Band gap: calculated and measured

CuCr2S4 (Fd-3m): expt.: 0 eV (spinel, metallic, no gap) | calculated: LDA 0.00 eV; r2SCAN 0.00 eV; PBEsol 0.00 eV; PBE 0.00 eV; HSE06 0.00 eV; revPBE 0.00 eV
orthorhombic SrSnO3 (Pnma): expt.: 4.06 eV (optical gap, perovskite); 3.9 eV (powder, 295 K, UV-Vis-NIR reflectance) | calculated: TASK 3.35 eV; r2SCAN 2.62 eV; PBE0@PBE 4.16 eV; PBE+D3(BJ) 1.73 eV; r²SCAN+rVV10 2.70 eV; BLYP 1.89 eV; PBE 1.76 eV; PBE0 3.85 eV
Ti3P-type Nb3Si (P42/n): expt.: 0 eV (Ti3P type, a metal, no gap) | calculated: r²SCAN+SOC 0.00 eV; r2SCAN 0.00 eV; BLYP 0.00 eV; revTPSS 0.00 eV; PBEsol 0.00 eV; LDA 0.00 eV; r²SCAN+rVV10 0.00 eV; rev-vdW-DF2 0.00 eV
L12 MnNi3: expt.: 0 eV (ordered fcc, metallic, no gap) | calculated: LDA 0.00 eV; LDA+SOC 0.00 eV; PBEsol 0.00 eV; r2SCAN 0.00 eV; HSE06 0.00 eV; vdW-DF-cx 0.00 eV; OFR2 0.00 eV; PBE 0.00 eV
alpha-As4S4: expt.: 2.4 eV (optical gap, realgar, photoconductivity) | calculated: r²SCAN+D4 1.79 eV; r²SCAN+D3(BJ) 1.79 eV; HSE06 2.54 eV; r²SCAN+rVV10 1.77 eV; DD-r²SCANH with spin-orbit coupling 2.88 eV; evGW0 2.82 eV; LDA 1.43 eV; G0W0 with spin-orbit coupling 2.95 eV
EuNbO4 (C2/c): expt.: 4.73 eV (optical gap, from a fit that allows for excitons, at an unstated temperature, by diffuse reflectance, on a powder) | calculated: r2SCAN 0.58 eV; HSE06 3.32 eV
fcc La (Fm-3m): expt.: 0 eV (a metal, no gap) | calculated: WC+SOC 0.00 eV; r2SCAN 0.00 eV; PBEsol 0.00 eV; PBE 0.00 eV; AM05 0.00 eV; revTPSS 0.00 eV; LDA 0.00 eV; rSCAN 0.00 eV
Pb3Sb8S15 (C2/c): expt.: 1.63 eV (powder, diffuse reflectance absorption edge); 1.6 eV (fülöppite) | calculated: DD-RSH-CAM with r²SCAN's spin-orbit coupling 2.20 eV; HSE06 2.19 eV; r²SCAN+rVV10 1.76 eV